DFT results

calcium silver antimonide CaAgSb in Pnma, orthorhombic / r2SCAN+rVV10 / net magnetization: 0.00 μ_B/atom
tantalum boride Ta5B6 in Cmmm, orthorhombic, (010)-oriented surface / r2SCAN meta-GGA / surface formation energy: 3.94 J m⁻²
bismuth manganese oxide Bi3MnO7 in Pm, monoclinic / r2SCAN+U / formation energy from the elements: -1.43 eV/atom
A-type O3Y2(0001) / r2SCAN meta-GGA / surface formation energy: 0.91 J m⁻² [experiment: O3Y2 (cubic, Ia-3): mean surface energy 1.66 J/m² (surface enthalpy)]
sodium silver fluoride NaAg4F5 in I4/m, tetragonal, gap: HSE06, wavelength: 589, thickness: 500 / r2SCAN+rVV10 / calculated Kane energy at the minimum direct band gap: 0.00 eV
B2C3Ni2Th3(114) in I4/mmm, tetragonal, no spin / r2SCAN meta-GGA / E_vac − E_F: 2.84 eV
intermetallic TaVAl in Imma, orthorhombic / r2SCAN meta-GGA / G-modulus: 109 GPa / modulus of elasticity: 270 GPa
intermetallic YMnAl in Imma, orthorhombic / the RPA on formation and cohesion (on r2SCAN's orbitals) (remark: from α-Mn) / ΔE_f^RPA: -0.375 eV/atom
CO5Ti4(100) in C2/m, monoclinic / r2SCAN meta-GGA / E_vac − E_F: 3.35 eV
barium gadolinium copper telluride BaGdCuTe3 in Cmcm, orthorhombic / r2SCAN meta-GGA / G-modulus: 17 GPa / modulus of elasticity: 44 GPa
tetragonal Na3PS4 in P-42_1c, tetragonal / r2SCAN+rVV10 / calculated minimum vertical gap between the valence and conduction bands: 2.60 eV [experiment: band gap 4.05 eV (powder, UV-vis diffuse reflectance)]
intermetallic Ca2RhCu3 in Cm, monoclinic / r2SCAN meta-GGA / net magnetization: 0.00 μ_B/atom